Calculations on WHfVO₆ [P312] with HSE06 (remark: not the ground state) yield a highest spin moment of any atom of 2.308 Bohr magnetons.
With WC, we obtain for MgCuF₄ [P2₁/c] a highest spin moment of any atom of 0.735 Bohr magnetons.
With optB88-vdW, we obtain for OsNO₂F₆ [Cmmm] (under 6 GPa) (remark: doubtful: differences from other cells or methods may come from unequal k-meshes, smearings or other settings) a highest spin moment of any atom of 2.154 Bohr magnetons.
With r²SCAN, we obtain for Sr₂NiO₃ [Immm] a highest spin moment of any atom of 0.000 Bohr magnetons.
With AM05, we obtain for PtNi₃O₆ [R3] (+2% isotropic strain within the (0001) plane) a highest spin moment of any atom of 1.250 Bohr magnetons.
With MS1, we obtain for NiC₂N₂S₂ [P-1] a highest spin moment of any atom of 1.529 Bohr magnetons. In experiments on NiC2N2S2 (C2/m), the ordered moment is 1.75 μB (for Ni, at 1.5 K, by neutron diffraction, on a powder).
With PBEsol+U, we obtain for Mn₂GeS₄ [I-42m] a highest spin moment of any atom of 4.345 Bohr magnetons. Measurements on Mn2GeS4 (orthorhombic, Pnma) find an ordered moment of 4.7 μB (for Mn, 4.2 K).
Calculations on Ba₂LaRuO₆ [R-3] (-0.75% isotropic strain within the (0001) plane) with HLE17 (remark: not the ground state) yield a highest spin moment of any atom of 2.124 Bohr magnetons. When unstrained Ba2LaRuO6 (P-1) is measured, the ordered moment is 1.96 μB (powder, for Ru, neutron diffraction).